Computed values

Within LC-ωPBE, triclinic NbVO5 in P-1, #2 is found to have a calculated E_gap of 8.47 eV. orthorhombic ordered Cs0.5Li0.5CuBr2 in I222, #23 was studied in DFT-HSE06, where its calculated E_gap equals 3.75 eV. TiV3C2P2 in P3m1 was studied in SOGGA11, where its calculated E_gap equals 0.00 eV. Within DFT-HSE06, a freestanding sheet of tetragonal MnCoSe2 in P-4m2, #115 (layer count 2) (remark: doubtful) is found to have a calculated E_gap of 0.74 eV. The (110) face of triclinic K2MnHgCl6 in P-1, #2 (7.2 Å thick film) was studied in DFT-HSE06 (remark: not the ground state; doubtful: the cells may differ in a second way, such as a distortion that only some of them made, so their differences needn't come from the stated change), where its calculated E_gap equals 4.07 eV. Within DFT-HSE06, the (100) surface of Ga3NP2 in I-4m2 (5.5 Å film) is found to have a calculated E_gap of 1.02 eV. Within HSE12, monoclinic In2AlAs2Sb in Cm, #8 is found to have a calculated E_gap of 1.05 eV. The (10-10) face of 2H-AgAlO2 (5.0 Å thick film) was studied in DFT-r2SCAN, where its calculated E_gap equals 1.57 eV. Measurements on AgAlO2 (Pna21) find an optical gap of 2.8 eV (give or take 0.1, at an unstated temperature, by diffuse reflectance, on a powder). The (010) face of orthorhombic GdRu2B2 in Fddd, #70 (8.9 Å thick film) was studied in HSEsol, where its calculated E_gap equals 0.00 eV. A (010) film of Zr3Pt3ZnAl2 (about 12 Å thick ({10-10} on the underlying hexagonal axes)) was studied in HISS+SOC, where its calculated E_gap equals 0.00 eV. The (100) surface of Ta2Si in I4/mcm (9.2 Å film) was studied in DFT-r2SCAN, where its calculated E_gap equals 0.00 eV. When bulk Ta2Si (I4/mcm) is measured, the band gap is 0 eV (metallic, no gap). MoNCl3 in P-1 was studied in rVV10, where its calculated E_gap equals 1.51 eV. Within DFT-r2SCAN, trigonal TiTaC2 in P-3m1, #164 is found to have a calculated E_gap of 0.00 eV. The (101) face of tetragonal V2Pt3Zn in P4/mmm, #123 (10.6 Å thick film) was studied in DFT-PBEsol, where its calculated E_gap equals 0.00 eV. Within DFT-PBEsol, the (001) face of orthorhombic PBr5 in Pbcm, #57 (8.4 Å thick film) is found to have a calculated E_gap of 1.76 eV. Within HSE12s, the (110) face of tetragonal Ir3Rh2 in I4/mmm, #139 (7.6 Å thick film) is found to have a calculated E_gap of 0.00 eV.